DFT results

According to DFT-LDA, wurtzite CdS (P6₃mc) (P = 3 GPa) has a volume per atom of 22.8 Å^3/atom. Measurements on CdS (P63mc) at ambient pressure find a volume of 25.12 Å³/atom (diffraction). At the rSCAN level, CdZnSeTe (P3m1) shows a volume per atom of 28.8 Å^3/atom. According to PET-OMat-S (machine-learned potential), TiWCuNi (F4̄3m) has a volume per atom of 13.8 Å^3/atom. According to DFT (PBEsol), B2 NiAl (Pm-3m) (at 7.5 GPa) has a volume per atom of 11.3 Å^3/atom. Measurements on NiAl (Pm-3m) at ambient pressure find a volume of 11.96 Å³/atom (diffraction). According to EAM (force field), L11 PtCu (R3̄m) (P = 20 GPa) has a volume per atom of 11.7 Å^3/atom. At the DFT-LDA level, rock salt TiC (Fm3̄m) shows a volume per atom of 9.7 Å^3/atom. Measurements on TiC (Fm-3m) find a volume of 10.13 Å³/atom (diffraction). According to DFT (PBE), AlB2-type HfB2 (P6/mmm) has a volume per atom of 10.0 Å^3/atom. As measured, HfB2 (P6/mmm) has a volume of 9.90 Å³/atom (diffraction). According to DFT-LDA, GaBPSb (P3m1) has a volume per atom of 18.8 Å^3/atom. According to vdW-DF-cx, rock salt TiN (P = 10 GPa) has a volume per atom of 9.1 Å^3/atom. Measurements on TiN (Fm-3m) at ambient pressure find a volume of 9.49 Å³/atom (diffraction). At the DFT-LDA level, GaAlO₃ (R3m) (+1% (0001) biaxial strain) (remark: doubtful: it relaxed to a cell whose proportions differ from the given one's by over 8%) shows a volume per atom of 9.7 Å^3/atom. According to PBEsol+D3(BJ), GaAlAs2 (P3m1) (at 4 GPa) has a volume per atom of 21.1 Å^3/atom. According to LAK, rock salt PbTe has a volume per atom of 37.5 Å^3/atom. Experimentally, PbTe (Fm-3m) has a volume of 33.61 Å³/atom (298 K, diffraction). At the Tersoff (force field) level, wurtzite ZnO (P63mc) (-1.5% biaxial strain in the (0001) plane) shows a volume per atom of 11.6 Å^3/atom. In the lab, unstrained ZnO (P63mc) shows a volume of 11.90 Å³/atom (293 K, diffraction). According to AM05+SOC, face-centered cubic Pt (uniaxial [110] strain of +3%) has a volume per atom of 15.0 Å^3/atom. In experiments on unstrained Pt (Fm-3m), the volume is 15.09 Å³/atom (diffraction). According to MS2, NaCl-type SrSe has a volume per atom of 30.7 Å^3/atom. In experiments on SrSe (Fm-3m), the volume is 30.23 Å³/atom (diffraction). According to DFT (PBEsol), rock-salt MgSe (Fm-3m) has a volume per atom of 20.2 Å^3/atom. According to DFT (PBE), Nb₃Ag (Cmmm) has a volume per atom of 17.9 Å^3/atom. At the SCAN level, B1 YSe shows a volume per atom of 23.8 Å^3/atom. In experiments on it, the volume is 23.19 Å³/atom (diffraction). According to PBE+D3(BJ), zinc blende HgTe (P = 4 GPa) has a volume per atom of 32.9 Å^3/atom. Experimentally, HgTe (F-43m) at ambient pressure has a volume of 33.70 Å³/atom (diffraction). At the r2SCAN meta-GGA level, AlCu (P3m1) shows a volume per atom of 13.5 Å^3/atom. Measurements on AlCu (C2/m) find a volume of 14.03 Å³/atom (diffraction). According to DFT (PBE), LuAg₂ (I4/mmm) has a volume per atom of 20.7 Å^3/atom. At the DFT-LDA level, half-Heusler TiPdGe shows a volume per atom of 16.5 Å^3/atom. In the lab, TiPdGe (P-62m) shows a volume of 15.52 Å³/atom (293 K, diffraction). According to DFT (PBE), w-InN (P = 3 GPa) has a volume per atom of 16.1 Å^3/atom. Experimentally, InN (P63mc) at ambient pressure has a volume of 15.39 Å³/atom (diffraction). At the MACE-MPA-0 (machine-learned potential) level, WMoN (I4₁md) shows a volume per atom of 12.2 Å^3/atom.